{"compound": "2H-Si₀.₅Ge₀.₅", "method": "DFT (PBEsol)", "calculated lowest direct bandgap [eV]": 0.382}
{"compound": "B3AlP4", "space_group": "P-4m2", "method": "DFT (PBEsol)", "calculated lowest direct bandgap [eV]": 0.432}
{"compound": "laffittite (AgAsHgS₃)", "system": "(010) in-plane biaxial strain of -1.6%", "method": "DFT-LDA", "calculated lowest direct bandgap [eV]": 1.062, "measured": "unstrained AgAsHgS3 (Cc): optical gap 1.9 eV (at an unstated temperature)"}
{"compound": "Pb₂SnTiO₆ (lead tin titanium oxide)", "space_group": "Pmm2, #25", "method": "PBEsol+U", "calculated lowest direct bandgap [eV]": 1.954}
{"compound": "WMo3S8", "space_group": "Pmm2", "system": "on the lattice of WMo3Se8", "method": "HSE06 hybrid DFT", "calculated lowest direct bandgap [eV]": 1.636}
{"compound": "cubic lead titanate", "space_group": "Pm3̄m, #221", "method": "GW (G₀W₀@PBEsol)", "remark": "doubtful: the step to a band edge, which was taken from another method's bands, may not hold here", "calculated lowest direct bandgap [eV]": 3.063}
{"compound": "Pb2HfTiO6", "space_group": "Amm2", "method": "HSE06 hybrid DFT", "calculated lowest direct bandgap [eV]": 3.843}
{"compound": "La3ScO6", "space_group": "R3", "system": "+1.6% biaxial strain in the (0001) plane, other dimensions held", "method": "DFT (PBEsol)", "calculated lowest direct bandgap [eV]": 3.764}
{"compound": "orthorhombic tridymite (SiO2)", "space_group": "C2221", "method": "DFT (PBEsol)", "calculated lowest direct bandgap [eV]": 5.578, "measured": "SiO2 (P42/mnm): optical gap 8.75 eV (single crystal, 290 K, optical absorption threshold)"}
{"compound": "In4S5Se", "space_group": "C2", "system": "at 1 GPa", "method": "HSE06@PBE", "remark": "doubtful: the step to a band edge, which was taken from another method's bands, may not hold here", "calculated lowest direct bandgap [eV]": 0.982}
{"compound": "La₂ScAlO₆ (lanthanum scandium aluminum oxide)", "space_group": "R3̄, #148", "system": "(0001) in-plane biaxial strain of +1.6%", "method": "r2SCAN meta-GGA", "calculated lowest direct bandgap [eV]": 4.746}
{"compound": "zinc-blende aluminum nitride", "method": "LAK", "calculated lowest direct bandgap [eV]": 5.270, "measured": "AlN (F-43m): smallest direct gap 5.93 eV (film, spectroscopic ellipsometry)"}